First-principles data

We ran PBE on cubic niobium-tin in Pm-3m, no. 221 (remark: doubtful: the k-mesh, or the interpolation on it, may be too coarse) and found that its density of states within about 0.2 eV of the Fermi level is 1.043 states/eV per atom.
When an atomically thin sheet of trigonal hafnium oxide in P-3m1, no. 164 (1L) is calculated with PBE+D3(BJ), the cleavage energy is 0.33 J/m2.
We ran PBE on substitutional arsenic on the silicon site (next to 6 Cu and 3 Sc) in hexagonal ScCuSi in P-62m, no. 189 (1-in-9 replacement) and found that its lattice constant a is 6.448 Å, its lattice constant c is 3.953 Å, its mean distance from the doped site to its 9 nearest neighbours is 2.656 Å and its change in volume per atom is 0.821 %.
We ran LDA on the (001) wolframite-type indium tantalate surface (film thickness 10.4 Å) and found that its electron affinity is 4.38 eV.
We ran HSE06 on the (100) surface of low cristobalite (silica) (film thickness 7.6 Å) and found that its calculated band gap is 7.38 eV. Experiment gives bulk SiO2 (phase not stated) a band gap of 9.0 eV (indirect).
We ran PBE on Na3LiTa2Nb2O12 in Cm and found that its volume is 16.4 Å³/atom.
When a neutral Al interstitial in Ga2AlNAs2 in Pm (24-atom cell, from the pure elements) is calculated with PET-OMat-S (machine-learned potential), the formation energy is 1.39 eV.
We ran PBE on the (100) tetragonal YZnAsO surface in P4/nmm, no. 129 (film thickness 7.9 Å) and found that its ionization energy is 3.63 eV.
We ran PBEsol on MnFeCo2 in Immm and found that its net magnetic moment is 2.18 μB/atom.
We ran HSE06@PBE on the (11-20) trigonal ordered In0.5Ga0.5N surface in P3m1, no. 156 (film thickness 10.1 Å) and found that its electron affinity is 4.44 eV.
When monoclinic yttrium niobate is calculated with PBE, the volume is 12.6 Å³/atom. Experiment gives it a volume of 12.22 Å³/atom (diffraction).
When the (010) orthorhombic indium monosulfide surface (film thickness 21.4 Å) is calculated with r²SCAN, the work function is 4.52 eV.
When the (11-20) rhombohedral BeSiP2 surface in R3m, no. 160 (film thickness 9.0 Å) is calculated with r2SCAN+D3(BJ), the electron affinity is 5.27 eV.
When gallium phosphide is calculated with PET-OMAD-S (machine-learned potential), the volume is 20.1 Å³/atom. In the lab, GaP (F-43m) shows a volume of 20.24 Å³/atom (diffraction).
When the (11-20) rhombohedral BaAg2Ga surface in R-3m, no. 166 (film thickness 6.9 Å) is calculated with PBEsol, the mean distance to the nearest neighbour is 2.835 Å, the distance between the film's outermost nuclei is 4.770 Å and the shortest distance between two atoms is 2.650 Å.
We ran PET-MAD-S 1.6+D3(BJ) (machine-learned potential) on orthorhombic Sn2NBr in Pmn21, no. 31 and found that its lowest optical phonon at the zone centre (negative if imaginary) is 49.62 cm⁻¹.
We ran PBE on the (100) tetragonal KMnP surface in P4/nmm, no. 129 (film thickness 5.7 Å) (remark: not the ground state) and found that its largest spin moment on one atom is 2.767 μB.
We ran RPBE on trigonal InAl5As6 in P-3m1, no. 164 and found that its density of states within about 0.4 eV of the Fermi level is 0.248 states/eV per atom.
We ran SCAN on the (110) zinc telluride surface (film thickness 8.6 Å) (remark: doubtful: it includes the strain energy of another functional's geometry) and found that its surface energy is 0.33 J/m2. In experiments on the (110) surface of ZnTe (F-43m), the surface energy is 0.56 J/m² ((110) face, fracture energy, fracture experiments).
When the (10-10) ruthenium surface (film thickness 11.7 Å) is calculated with MACE-MPA-0 (machine-learned potential), the surface energy is 2.87 J/m2.
When the (11-20) surface of InAl2P2As in P3m1 (10.0 Å film) is calculated with PBEsol+D3 (remark: doubtful: it includes the strain energy of another functional's geometry), the surface energy is 0.94 J/m2.
We ran PBE on the (001) surface of InTe in Fm-3m (15.7 Å film) and found that its work function is 4.46 eV.
When the (11-20) surface of Sn3C2Ge in P3m1 (5.7 Å film) is calculated with PBE, the density of states within about 0.2 eV of the Fermi level is 0.410 states/eV per atom.
We ran PBEsol on a neutral mercury monovacancy in rhombohedral ordered Hg0.5Zn0.5S0.5Se0.5 in R3m, no. 160 (supercell of 28 atoms) (remark: doubtful) and found that its net spin moment of the cell is 0.478 μB and its largest spin moment on one atom is 0.039 μB.
When Y6FeCu3 in P-6 is calculated with MACE-MPA-0 (machine-learned potential), the transverse speed of sound in a polycrystal is 1.864 km/s and the elastic Debye temperature is 216.8 K.
When a neutral silicon monovacancy in cubic Co3NiSi8 in Pm-3m, no. 221 (supercell of 24 atoms) is calculated with SCAN, the density of states within about 0.4 eV of the Fermi level is 0.350 states/eV per atom.
We ran HSE06@PBE on the (100) surface of HfGeO4 in Cmmm (16.5 Å film) and found that its ionization energy is 9.07 eV.
We ran MACE-MPA-0 (machine-learned potential) on tetragonal Na2Zn in I4/mcm, no. 140 (remark: doubtful: it relaxed to a cell whose proportions differ from the given one's by over 8%) and found that its formation energy is 0.01 eV/atom.
When tetragonal HfZrCN in P4/mmm, no. 123 is calculated with SevenNet-0 (machine-learned potential), the lowest optical phonon at the zone centre (negative if imaginary) is 130.8 cm⁻¹.
When the (110) orthorhombic Co3Pd surface in Pmmm, no. 47 (film thickness 6.2 Å) is calculated with PBE, the density of states within about 0.2 eV of the Fermi level is 1.117 states/eV per atom, the spin polarisation near the Fermi level is -82.89 % and the largest spin moment on one atom is 1.853 μB.
We ran r²SCAN on substitutional oxygen on the fluorine site in cubic rubidium hexafluorosilicate in Fm-3m, no. 225 (1-in-24 replacement) and found that its net spin moment of the cell is 1 μB and its largest spin moment on one atom is 0.721 μB.
We ran WC on a (10-10)-oriented film of AgTiGe (ca. 12 Å thick, in the ordered crystal's own setting, outermost Ag sites occupied by Pd) and found that its work function is 3.57 eV.